| Compound | Space group | Case | Functional | Remark | Result | lab value |
|---|---|---|---|---|---|---|
| HfMoWTiO₈ | Pm | - | DFT-PBEsol | - | heat of formation -2.58 eV atom⁻¹ | - |
| Al₂CS | R3m | neutral Al-site vacancy (4-fold site), biaxially strained by -2% in the (0001) plane (ordered-cell indices), supercell of 28 atoms | DFT-PBE | doubtful: the moment doesn't fit the electron count, so bands are partly filled on this k-mesh | total magnetization of the cell 1.164 μB; highest spin moment of any atom 0.492 μB | - |
| SnSiO4 | Cmmm | neutral Si-on-Sn antisite, under -1.5% of biaxial strain in the (010) plane ({110} on the underlying tetragonal axes), 24-atom cell, from the pure elements | DFT-PBE | doubtful: it includes the strain energy of another functional's geometry | defect formation enthalpy ΔHf -3.31 eV | - |
| alpha-PtO₂ | P3̄m1 | - | LDA (VWN) | - | harmonic mean of the directional hole effective masses 2.364 m_e | - |
| Cu2HgI4 | P-42m | - | SCAN | - | computed E_gap 0.40 eV | Cu2HgI4 (I-42m): band gap 1.96 eV (film, optical measurement) |
| zinc-blende InP | F-43m | (110) surface, 8.3 Å film | Vashishta (force field) | - | surface energy 0.60 J/m2 | surface energy 0.86 J/m² (single crystal, (110) face, indentation bend fracture) |
| NbW₃S₈ | Pmm2 | - | PBE+D3(BJ) | - | a 3.192 angstrom; lattice parameter b 11.97 angstrom; lattice parameter c 5.533 angstrom | - |
| NbVO5 | P2/m | - | PBE+U | - | effective mass of electrons 1.40 m_e | - |
| Sn₃GeO₈ | Pmmm | - | DFT (r2SCAN) | - | a 3.133 angstrom; lattice parameter b 6.596 angstrom; lattice parameter c 6.662 angstrom | - |
| InGaAl₂O₆ | Cm | Co on the Al site (6-fold site), 1-in-6 replacement | DFT-PBEsol | - | substitution energy 6.13 eV | - |
| YAlO3 | Imma | neutral O vacancy (5-fold site), 40-atom cell, from the pure elements | DFT-PBEsol | - | defect formation enthalpy ΔHf 6.63 eV | - |
| CdHgPI | Pmm2 | neutral Hg vacancy, 32-atom cell | DFT-PBEsol | - | total magnetization of the cell 2 μB; highest spin moment of any atom 0.319 μB | - |